Calculated properties

Compound	Symmetry	Theory	Remark	Result	experiment
chalcopyrite zinc silicon arsenide	-	r2SCAN+rVV10	-	static dielectric constant ε$_0$ 12.5	-
wolframite-type manganese tungstate	-	HSEsol	of the electrons alone, at long wavelengths	RI 2.20; linear birefringence 0.146	refractive index = 2.22 (huebnerite, at 589 nm), size of the birefringence = 0.13 (hübnerite, single crystal, at 589 nm)
CsGdHgSe$_3$	Cmcm, no. 63	r2SCAN0	-	V/N 32.2 A^3/atom	volume = 30.58 Å³/atom (153 K, diffraction)
C15 LuIr$_2$	-	r2SCAN+rVV10	-	cohesive energy E$_{coh}$ 7.46 eV/atom	-